First-principles data

Within r2SCAN, NaS2 (I-42d) is found to have an electronic dielectric permittivity εel (r2SCAN meta-GGA) of 4.39. Cs2(NO3)Cl (Pnma) was studied in r2SCAN, where its electronic dielectric permittivity εel (r2SCAN meta-GGA) equals 2.45. Cs1 Pr1 S2 (R-3m) was studied in r2SCAN, where its electronic dielectric permittivity εel (r2SCAN meta-GGA) equals 4.65. Ge2 Li2 S5 (Pmm2) was studied in r2SCAN, where its electronic dielectric permittivity εel (r2SCAN meta-GGA) equals 4.74. Within r2SCAN, Cs2Te2S (Pnma) is found to have an electronic dielectric permittivity εel (r2SCAN meta-GGA) of 5.49. Within r2SCAN, Ca3 F4 S8 Sb4 Sr1 (P1) is found to have an electronic dielectric permittivity εel (r2SCAN meta-GGA) of 7.15. Be1 P2 (Pna21) was studied in r2SCAN, where its electronic dielectric permittivity εel (r2SCAN meta-GGA) equals 8.42. BeGaAsTe (R3m) was studied in r2SCAN, where its electronic dielectric permittivity εel (r2SCAN meta-GGA) equals 9.27. Within r2SCAN, Al1 F7 Mg2 (P-1) is found to have an electronic dielectric permittivity εel (r2SCAN meta-GGA) of 1.97. β-GaN was studied in r2SCAN, where its electronic dielectric permittivity εel (r2SCAN meta-GGA) equals 5.52. Experiment gives it an electronic permittivity of 5.35 (zinc blende, single crystal, 300 K). Within r2SCAN, Al1 As1 O4 (I-4) is found to have an electronic dielectric permittivity εel (r2SCAN meta-GGA) of 2.30. Within r2SCAN, Al4 As5 Ga1 (P3m1) is found to have an electronic dielectric permittivity εel (r2SCAN meta-GGA) of 8.76. Within r2SCAN, Li2O (P42/mnm) is found to have an electronic dielectric permittivity εel (r2SCAN meta-GGA) of 2.81. When Li2O (Fm-3m) is measured, the electronic permittivity is 2.68 (infrared reflectivity). Within r2SCAN, In1 P1 Si2 (P21) is found to have an electronic dielectric permittivity εel (r2SCAN meta-GGA) of 12.26. Within r2SCAN, ZnGa10Al2As2Se13 (Cm) is found to have an electronic dielectric permittivity εel (r2SCAN meta-GGA) of 7.32. Within r2SCAN, I4 Li2 Zn1 (Fd-3m) is found to have an electronic dielectric permittivity εel (r2SCAN meta-GGA) of 4.22. PbSb2O6 (P-31m) was studied in r2SCAN, where its electronic dielectric permittivity εel (r2SCAN meta-GGA) equals 4.10. Ge2 Si1 Sn1 (I-42d) was studied in r2SCAN, where its electronic dielectric permittivity εel (r2SCAN meta-GGA) equals 16.16. Ag1 O6 Pb1 V1 Zr1 (R3m) was studied in r2SCAN, where its electronic dielectric permittivity εel (r2SCAN meta-GGA) equals 6.38. Cd1 O2 Sr1 (Fd-3m) was studied in r2SCAN, where its electronic dielectric permittivity εel (r2SCAN meta-GGA) equals 4.33. Ge1 Mg1 Rb2 Te4 (C2) was studied in r2SCAN, where its electronic dielectric permittivity εel (r2SCAN meta-GGA) equals 5.30. Within r2SCAN, CaV2O6 (C2/m) is found to have an electronic dielectric permittivity εel (r2SCAN meta-GGA) of 3.92. Within r2SCAN, Ag4 Cu1 I5 (C2/m) is found to have an electronic dielectric permittivity εel (r2SCAN meta-GGA) of 4.94. Within r2SCAN, Os1 Ru1 Si4 (Cmce) is found to have an electronic dielectric permittivity εel (r2SCAN meta-GGA) of 16.54. Li3LuAt6 (C2/m) was studied in r2SCAN, where its electronic dielectric permittivity εel (r2SCAN meta-GGA) equals 4.70. I2 Na4 O1 (I4/mmm) was studied in r2SCAN, where its electronic dielectric permittivity εel (r2SCAN meta-GGA) equals 3.24. Within r2SCAN, Al1 Ga4 In3 S8 Se12 (P1) is found to have an electronic dielectric permittivity εel (r2SCAN meta-GGA) of 7.49. Ag2 Mg1 Te2 (P-3m1) was studied in r2SCAN, where its electronic dielectric permittivity εel (r2SCAN meta-GGA) equals 9.95. AgAl3Sb2Te2 (P-4m2) was studied in r2SCAN, where its electronic dielectric permittivity εel (r2SCAN meta-GGA) equals 8.79. Ga1 Ge1 Na1 Se4 (I-4) was studied in r2SCAN, where its electronic dielectric permittivity εel (r2SCAN meta-GGA) equals 5.69. Within r2SCAN, Al2 Mg1 P4 Si1 (Pmc21) is found to have an electronic dielectric permittivity εel (r2SCAN meta-GGA) of 7.57. Within r2SCAN, Cs3 O4 P1 (Pnma) is found to have an electronic dielectric permittivity εel (r2SCAN meta-GGA) of 2.74.